DFT results

hexagonal-diamond germanium (space group P6₃/mmc), P = 1.5 GPa by PET-MAD-S 1.6 (machine-learned potential) => enthalpy relative to the diamond structure 18.47 meV/atom
AuTeI (space group P2₁/c), biaxially strained by +1.5% in the (010) plane by SevenNet-l3i5+D3(BJ) (machine-learned potential) (remark: doubtful: it relaxed to a cell whose proportions differ from the given one's by over 8%) => energy relative to the unstrained cell 1.275 meV/atom, mean in-plane stress, positive in tension 0.443 GPa
K₂Zn₆O₇ (space group P4₂/mnm), +1.5% (100) biaxial strain, out-of-plane dimension fixed by HSE06 => calculated smallest direct gap 2.454 eV
GaAlB2N4 (space group Cm) by r2SCAN => mean electron mass 0.62 m_e
Al2B4N5As (space group P3m1), at 1.5 GPa by PBE+D3(BJ) => density of states within about 0.4 eV of the Fermi level 0.157 states/eV per atom
GeSnO4 (space group P63mc) by r2SCAN => density 2.878 g/cm³, mean distance to the nearest neighbour 1.753 Å, lattice constant a 5.930 Å, lattice constant c 9.674 Å, mean distance from the Sn site to its 4 nearest neighbours 1.908 Å
Zn₃STe₂ (space group P3m1) by PBE => elastic constant C13 28.27 GPa, elastic constant C33 95.30 GPa, elastic constant C44 21.00 GPa, Poisson's ratio (Hill average) 0.292, longitudinal speed of sound in a polycrystal 3.999 km/s, transverse speed of sound in a polycrystal 2.168 km/s
RuFeNiAl (space group F-43m), -0.8% uniaxial strain along [111] by PBE => lattice constant a 5.873 Å, density 7.956 g/cm³, mean distance to the nearest neighbour 2.524 Å, shortest distance from Al to its first shell of neighbours 2.522 Å, longest distance from Al to its first shell of neighbours 2.550 Å, mean transverse strain 0.189 %
MnCr2S4 (space group C2/m), +2.4% uniaxial strain along [010] by PBEsol => largest spin moment on one atom 3.634 μB, energy relative to the unstrained cell 3.125 meV/atom, uniaxial stress, positive in tension 2.846 GPa; vs observed: unstrained MnCr2S4 (Fd-3m): ordered moment 4.7 μB (powder, for Mn, 4.2 K, neutron diffraction)
Hf₃GeO₈ (space group Cmmm), P = 12 GPa by PBEsol => calculated band gap 1.49 eV
Ti₄AlN₃ (space group P6₃/mmc), biaxially strained by +2% in the (0001) plane by WC => volume 11.5 Å³/atom; vs observed: unstrained Ti4AlN3 (P63/mmc): volume 11.33 Å³/atom (diffraction)
Hf₃Nb₂N₅ (space group R-3m) by PET-OMat-S (machine-learned potential) => shear modulus (Hill average) 121.8 GPa, Young's modulus (Hill average) 316.3 GPa, elastic constant C11 417.6 GPa, elastic constant C12 163.8 GPa, elastic constant C13 208.2 GPa, elastic constant C33 363.2 GPa
GeScSbTe₄ (space group R3m) by r2SCAN (remark: doubtful: it includes the strain energy of another functional's geometry) => energy of formation -0.32 eV/atom
cubic rubidium nickel trifluoride (space group Pm-3m) by PBE => transverse speed of sound in a polycrystal 2.884 km/s, elastic Debye temperature 396.3 K; vs observed: RbNiF3 (P63/mmc): Debye temperature 325 K (single crystal, calorimetric, low temperature, lattice part after subtracting calculated spin-wave specific heat, ac calorimetry)
Sn₃Ge₂SiN₈ (space group Pm) by PET-OMat-S (machine-learned potential) => energy of formation -0.03 eV/atom
ordered InP₀.₆As₀.₄ (space group R3m) by PET-OMat-S (machine-learned potential) => elastic constant C44 25.65 GPa, Poisson's ratio (Hill average) 0.271, Vickers hardness (empirical estimate) 4.372 GPa, longitudinal speed of sound in a polycrystal 4.336 km/s, transverse speed of sound in a polycrystal 2.432 km/s, elastic Debye temperature 266.3 K
PbGe4Se3Te2 (space group R3m), -1.2% biaxial strain in the (0001) plane by optB88-vdW => calculated band gap 0.47 eV
δ-molybdenum mononitride (space group P6₃mc), +0.75% uniaxial strain parallel to [0001] by PBE => mean transverse strain -0.223 %
Ba2ScTaO6 (space group Pmm2), -2% biaxial strain in the (010) plane by RPBE => calculated band gap 1.15 eV; vs observed: unstrained Ba2ScTaO6 (Fm-3m): band gap 4.66 eV (powder, diffuse reflectance)
Ti₃CN₂ (space group C2/m) by PBEsol => volume 9.5 Å³/atom
Pt₄S₄Te₃Se, nanosheet by LDA (remark: doubtful) => ionization energy 5.13 eV
calcio-olivine (calcium orthosilicate), -4.5% (001) biaxial strain, out-of-plane dimension fixed by PBEsol => mean electron mass 0.59 m_e
LaHfNO₂ (space group Pmma), P = 6 GPa by r2SCAN => calculated smallest direct gap 1.711 eV; vs observed: LaHfNO2 (Pnma) at ambient pressure: band gap 3.35 eV
ordered Ta₀.₂₅Nb₀.₇₅Co₂ (space group R3m) by SevenNet-l3i5 (machine-learned potential) => bulk modulus 226 GPa
HfZr2O6 (space group C2), +2.4% uniaxial strain along [100] by PBEsol => mean electron mass 0.64 m_e
KLaTi₂O₆ (space group Amm2) by PBE => mean electron mass 0.99 m_e
Mg₂ZnO₃ (space group P-3m1), -2% uniaxial strain parallel to [0001] by PBEsol => energy relative to the unstrained cell 3.624 meV/atom, uniaxial stress, positive in tension -5.842 GPa
Li₄Zn₄AsP₃ (space group P-43m) by PBE => lattice constant a 5.802 Å, density 3.887 g/cm³, mean distance to the nearest neighbour 2.504 Å
FeNi₃Si₂ (space group P-3m1) by LAK => net moment 0.42 μB/atom
SrCuO₂ (space group Cmcm), biaxially strained by -1% in the (001) plane by PET-OMAD-S (machine-learned potential) => energy relative to the unstrained cell 1.654 meV/atom, mean in-plane stress, positive in tension -1.966 GPa
Zr₂CoCu (space group Pm) by TPSS => calculated band gap 0.00 eV
In₃GaSe₃S (space group P3m1), biaxially strained by +0.75% in the (0001) plane by SevenNet-l3i5+D3(BJ) (machine-learned potential) => energy relative to the unstrained cell 0.917 meV/atom, mean in-plane stress, positive in tension 0.680 GPa